{"compound": "rhombohedral Mo1 Rh1", "space_group": "R-3m", "observed": "Mo1 Rh1 (phase not stated): band gap 0 eV (a metal, no gap)", "method": "PBE+SOC", "computed band gap [eV]": 0.0}
{"compound": "tetragonal TlS", "space_group": "I4/mcm", "system": "at 8 GPa", "observed": "TlS (I4/mcm) at ambient pressure: band gap 0.94 eV (thermal gap from electrical transport)", "method": "WC", "computed band gap [eV]": 0.0}